Simulation summary

| Formula | Symmetry | Case | Method | Remark | Electron work function [eV] | experimental value |
|---|---|---|---|---|---|---|
| AgCuS2 | P21/c | (010) surface, 4.8 Å film | DFT-PBE | - | 5.79 | - |
| platinum dialuminide | I4/mcm | (100) face, 15.2 Å thick layer | DFT-PBEsol | - | 4.17 | - |
| Ru₂TiTa | - | thin film exposing the (110) face, ~9 Å thick | DFT (LDA) | - | 4.85 | - |
| Co₃Ru₂Si₅ | P4/mmm | (110) face, 6.1 Å thick layer | DFT (r2SCAN) | - | 4.88 | - |
| Nb₃CN₂ | P-6m2 | (11-20) face, 4.5 Å thick layer | DFT-PBE | - | 3.82 | - |
| B2 nickel monoaluminide | Pm-3m | (110) face, 10.2 Å thick layer | revPBE | - | 4.67 | work function 4.81 eV (CsCl structure (B2), (110) face, photoemission low-energy cutoff) |
| WZrSi | Ima2 | (010) face, 12.5 Å thick layer | DFT-PBEsol | - | 3.47 | - |
| AlB2-type tantalum diboride | P6/mmm | (11-20) face, 4.6 Å thick layer | DFT-PBEsol | - | 5.21 | TaB2 (P6/mmm): work function 4.09 eV (298 K) |
| RuHf | - | thin film exposing the (110) face, thickness ≈ 9 Å, Ti substituted for the outermost Hf | DFT-PBEsol | - | 4.56 | - |
| Co₂Pd | P-3m1 | (10-10) face, 6.8 Å thick layer | DFT-PBE | - | 4.70 | - |
| TiGeSi | C2/c | (100) face, 6.4 Å thick layer | DFT-PBE | - | 4.24 | - |
| AgLi | I4₁/amd | (001) face, 7.5 Å thick layer | DFT-PBE | - | 3.35 | - |
| NbTiO₄ | - | thin film exposing the (100) face, thickness ≈ 10 Å, indexed as {110} in the underlying tetragonal cell, S substituted for the outermost O | DFT-PBEsol | doubtful | 5.37 | - |
| TiHf₂C₃ | P-3m1 | (10-10) face, 8.4 Å thick layer | DFT-PBE | - | 3.65 | - |
| ThCr2Si2-type Pd₂LaAs₂ | - | (100) face, 8.7 Å thick layer | DFT-PBE | - | 3.92 | - |
| TaHfSe₄ | - | point defect Cl_Se (next to 1 Hf and 2 Ta) in a sheet, in-plane strain ε_xx = ε_yy = -3%, 12.5% Cl | RPBE | doubtful | 4.82 | - |
| Ti2Mo2CN | I-4m2 | (100) surface, 8.4 Å film | DFT-PBEsol | - | 3.97 | - |
| ZrCo₂Si₂ | I4/mmm | (100) face, 7.4 Å thick layer | DFT (r2SCAN) | - | 4.54 | - |
| MnP-type ZrTe | Pnma | (001) surface, 10.6 Å film | WC | - | 3.84 | - |
| Co₆Fe | R-3m | (11-20) face, 3.7 Å thick layer | DFT-PBEsol | - | 4.40 | - |
| yttrium nickel borocarbide | I4/mmm | (100) face, 3.5 Å thick layer | DFT-PBE | - | 4.30 | - |
| BiYNa | I4/mmm | (100) face, 9.0 Å thick layer | WC | - | 2.60 | - |
| cobalt disilicide | - | thin film exposing the (110) face, thickness ≈ 11 Å, Cu substituted for the outermost Si | RPBE | - | 4.44 | - |
| InBi | P63/mmc | (11-20) surface, 8.7 Å film | DFT (LDA) | - | 4.54 | - |
| HfTiSi2 | Pmc21 | (010) surface, 5.1 Å film | revPBE | - | 4.01 | - |
| RhNb | P4/mmm | (110) face, 6.0 Å thick layer | DFT (r2SCAN) | - | 4.45 | - |
| IrLaP | I4₁md | (110) face, 4.4 Å thick layer | DFT-PBEsol | - | 2.97 | - |
| Cr₂SbTe | P-6m2 | (11-20) face, 8.0 Å thick layer | DFT-PBEsol | - | 4.46 | - |
| iron rhodium | - | thin film exposing the (110) face, ~10 Å thick | revPBE | - | 4.66 | - |
| 1T-VTe2 | P-3m1 | sheet, 2 layers | PBE+D3(BJ) | - | 4.57 | VTe2 (P-3m1): work function 4.7 eV (film, 1 layer, (001) face, 300 K, synchrotron photoemission) |
| ruthenia | - | thin film exposing the (100) face, ~9 Å thick | DFT (LDA) | - | 5.96 | - |
| PdPtTi₂Si₂ | Pmn2₁ | (100) face, 7.6 Å thick layer | revTPSS | - | 4.48 | - |